Simulation summary

Rb15In7Ir8O30 (space group C2/m, #12) by DFT-HSE06 => theoretical band gap 2.8 eV
Sr4Bi2O9 (space group P21/c, #14) by DFT-HSE06 => theoretical band gap 2.1 eV
Ba3IrO6 (space group P21/c) by DFT-HSE06 => theoretical band gap 2.0 eV
B4As3P (space group Pmn21, #31) by DFT-r2SCAN => theoretical band gap 1.2 eV
Zn8Ge3SiO16 (space group P-4, #81) by evGW0 => theoretical band gap 5.2 eV
2H-niobium disulfide by DFT-HSE06 => theoretical band gap 0.5 eV; vs measured: band gap 0 eV (2H, a metal, no gap)
Bi12RhTa2IO28 (space group P1, #1) by DFT-HSE06 => theoretical band gap 1.9 eV
2H-molybdenum ditelluride (space group P63/mmc, #194) by r2SCANh => theoretical band gap 1.4 eV; vs measured: band gap 0.88 eV (2H, 300 K, infrared measurement at ambient conditions)
pyrite-type magnesium ditelluride (space group Pa-3, #205) by G0W0 with spin-orbit coupling => theoretical band gap 2.1 eV
Nb3V8S21 (space group P-3, #147) by DFT-r2SCAN => theoretical band gap 0.0 eV
dilead molybdate (space group Cc, #9) by HSE06+D3 => theoretical band gap 3.1 eV; vs measured: Pb2MoO5 (C2/m): band gap 4.25 eV (single crystal, optical absorption edge)
TlAg3CdTiO6 (space group P-6c2, #188) by DFT-HSE06 => theoretical band gap 2.0 eV
AuSi7(P2O7)8 (space group P-1) by DFT-HSE06 => theoretical band gap 2.3 eV
Sn2Nb2O7 (space group P1, #1) by r2SCAN+rVV10 => theoretical band gap 1.6 eV; vs measured: Sn2Nb2O7 (pyrochlore, cubic, Fd-3m): band gap 2.22 eV (powder, UV-vis diffuse reflectance)
Li3TeF (space group Pm-3m, #221) by DFT-HSE06 => theoretical band gap 3.6 eV
AgAu2NbTe4 (space group P-42m, #111) by HSE06 with spin-orbit coupling => theoretical band gap 1.4 eV
Sb7P (space group R3m, #160) by DFT-HSE06 => theoretical band gap 0.0 eV
Cs2MgSiTe4 (space group I-42m, #121) by DFT-HSE06 => theoretical band gap 2.2 eV
Hf11WN16 (space group P-4, #81) by DFT-HSE06 => theoretical band gap 0.5 eV
Ge3Ir2Te3 (space group R-3, #148) by DFT-HSE06 => theoretical band gap 1.2 eV
chalcopyrite cadmium silicon arsenide (space group I-42d, #122) by DFT-HSE06 => theoretical band gap 1.4 eV; vs measured: band gap 1.55 eV (chalcopyrite, at Γ)
GaSe (space group P-3m1) by vdW-DF-cx => theoretical band gap 0.6 eV; vs measured: GaSe (layered): band gap 2.05 eV (300 K, direct)
β-Al2TiO5 (space group Cmcm) by DFT-HSE06 => theoretical band gap 4.8 eV
LiZn8GaSe2S8 (space group P21, #4) by DFT-r2SCAN => theoretical band gap 2.3 eV
Be4B6O13 (space group R3m, #160) by DFT-HSE06 => theoretical band gap 8.6 eV
CuBe3AlO5 (space group R3m, #160) by TASK => theoretical band gap 3.3 eV
BaSn3O4 (space group P-62c, #190) by DFT-HSE06 => theoretical band gap 2.6 eV
CsRbTl2Te4 (space group I422, #97) by DFT-HSE06 => theoretical band gap 0.9 eV
KBa23Co7O36(NO4) (space group C2, #5) by DFT-HSE06 => theoretical band gap 2.2 eV
Mg23SnW8O48 (space group P1, #1) by r2SCANh => theoretical band gap 2.0 eV
La8Ga16O35Te (space group Cm, #8) by r2SCANh => theoretical band gap 3.2 eV
CsTlTe2 (space group C2/c) by r2SCAN+rVV10 => theoretical band gap 1.0 eV